Computed values

TASK predicts that KFeSe2 [C2/c] (+1.5% biaxial strain in the (001) plane) has a magnetic moment of 0.00 μB per atom. PBEsol+SOC predicts that VFeCo6 [P-6m2] (remark: doubtful) has a magnetic moment of 0.96 μB per atom. DFT-PBEsol gives Nb3Mn5Co3Zn [P3m1] (-1.5% axial strain in the [0001] direction) a magnetic moment of 0.09 μB per atom. PBEsol+SOC predicts that MnFe5In4 [P4/mmm] has a magnetic moment of 1.18 μB per atom. rev-vdW-DF2 predicts that TaW6Co [P4/mmm] has a magnetic moment of 0.19 μB per atom. DFT-PBEsol predicts that K2MnS2 [Ibam] (-1.5% uniaxial strain along [100]) has a magnetic moment of 1.00 μB per atom. DFT-PBEsol gives RuCoPbO6 [P312] a magnetic moment of 0.11 μB per atom. DFT-PBEsol predicts that VFe [P4/mmm] has a magnetic moment of 0.39 μB per atom. In the lab, VFe (CuZn type, Pm-3m) shows a saturation moment per atom of 0.49 μB (0 K, ordered state). DFT-r2SCAN predicts that Zr3Ti2VCu2 [C2] (fixed Zr3Ti2VPd2 cell) has a magnetic moment of 0.14 μB per atom. MVS predicts that UPTe [I4/mmm] has a magnetic moment of 0.60 μB per atom. When it is measured, the saturation moment per atom is 0.4567 μB (5 K, spontaneous moment from easy-axis magnetisation). DFT (LDA) predicts that VPd3 [Pm-3m] (spins parallel) has a magnetic moment of 0.30 μB per atom. DFT-PBEsol gives Cu2NiSnO4 [P2/m] (90° spiral spin structure) a magnetic moment of 0.00 μB per atom. DFT-r2SCAN predicts that Co2PtCu4 [Imm2] (fixed Co2PtNi4 cell) has a magnetic moment of 0.59 μB per atom. PBE+U gives K5VO5 [C2/c] a magnetic moment of 0.00 μB per atom. DFT-PBEsol predicts that Co3FePdNi3 [P4mm] has a magnetic moment of 1.27 μB per atom. PBEsol+SOC predicts that MgZnPbMnO6 [R3] has a magnetic moment of 0.30 μB per atom. DFT-PBEsol gives V2Bi5O12 [C2/m] (ferromagnetic) a magnetic moment of 0.05 μB per atom. TM predicts that CrCo2 [Pnma] (on the lattice of CrRh2) (remark: doubtful) has a magnetic moment of 0.02 μB per atom. DFT-HSE06 gives FeNiCo16 [C2/m] a magnetic moment of 1.89 μB per atom. mBEEF gives FeNiF6 [R-3] (under an applied pressure of 8 GPa) a magnetic moment of 0.75 μB per atom. r2SCAN+rVV10 predicts that LaNiO6Br [P312] (remark: not the ground state) has a magnetic moment of 0.22 μB per atom. HSE12s predicts that Hf4Fe3Co [P4/mmm] has a magnetic moment of 0.80 μB per atom. DFT-PBEsol gives BeMnTe2 [I-42d] (on the lattice of BeZnTe2) a magnetic moment of 1.24 μB per atom. DFT-r2SCAN predicts that TiTaO4 [I-4m2] has a magnetic moment of 0.14 μB per atom. HSE06+D3(BJ) gives C4H12CuN2O6 [C2/c] a magnetic moment of 0.04 μB per atom. PBEsol+SOC predicts that Hf2CoPd9 [P4/mmm] has a magnetic moment of 0.24 μB per atom. DFT-HSE06 gives Ir2CoNiAl4 [P4mm] a magnetic moment of 0.17 μB per atom. DFT-HSE06 gives CoNiMn2 [P-6m2] (fixed CoNiPt2 cell) a magnetic moment of 2.69 μB per atom. DFT-r2SCAN predicts that MgFePd6 [P4/mmm] (+2% biaxial (001) strain at constant perpendicular cell length) has a magnetic moment of 0.59 μB per atom. DFT-PBEsol predicts that TiW3C2N2 [P3m1] (fixed CrW3C2N2 cell) has a magnetic moment of 0.04 μB per atom. TPSSh predicts that FeWCl7 [P1] has a magnetic moment of 0.33 μB per atom. DFT-r2SCAN predicts that ZnCuMo2O8 [P-1] (under an applied pressure of 4 GPa) has a magnetic moment of 0.08 μB per atom.